Computed values

compound  symmetry  functional  average volume per atom [Å^3/atom]  experimental value
Sr2TiPbO6  P4mm, tetragonal  SevenNet-0 (machine-learned potential)  14.5  -
Sn3GeO8  I-42m, tetragonal  MACE-MPA-0+D3(BJ) (machine-learned potential)  11.0  -
NiRuSi4  P4/mmm, tetragonal  PET-OMat-S (machine-learned potential)  14.3  -
Ga2AlAs3  Cc  DFT (PBEsol)  22.8  -
CsCl-type CoFe  -  DFT-LDA  10.6  volume = 11.66 Å³/atom (diffraction)
RbCd4As3  C2/m, monoclinic  DFT (PBEsol)  26.5  RbCd4As3 (R-3m): volume = 26.70 Å³/atom (200 K, diffraction)
ZnSe (zinc monoselenide)  -  DFT-LDA  21.4  volume = 22.76 Å³/atom (diffraction)
Hg2PbSn  Cmmm, orthorhombic  DFT (PBEsol)  26.0  -
TiSiO4 (titanium orthosilicate)  C2/m, monoclinic  r2SCAN meta-GGA  10.0  -
ZrGe2 (zirconium digermanide)  P21/m, monoclinic  PW91  18.8  ZrGe2 (Cmcm): volume = 17.78 Å³/atom (diffraction)
W2S3Se  C2/m, monoclinic  r2SCAN+D3(BJ)-ATM  18.9  -
Ba2SnPbS4  P21, monoclinic  r2SCAN meta-GGA  30.2  -
Ca6As2I2ClBr3  P-4m2, tetragonal  DFT (PBEsol)  29.8  -
GaAl2Sb3  P3m1, trigonal  PET-OMat-S (machine-learned potential)  30.2  -
Zn3CdO4  P-43m, cubic  SevenNet-l3i5 (machine-learned potential)  13.5  -
Ta5NbC3N3  Amm2, orthorhombic  PET-OMAD-S (machine-learned potential)  11.6  -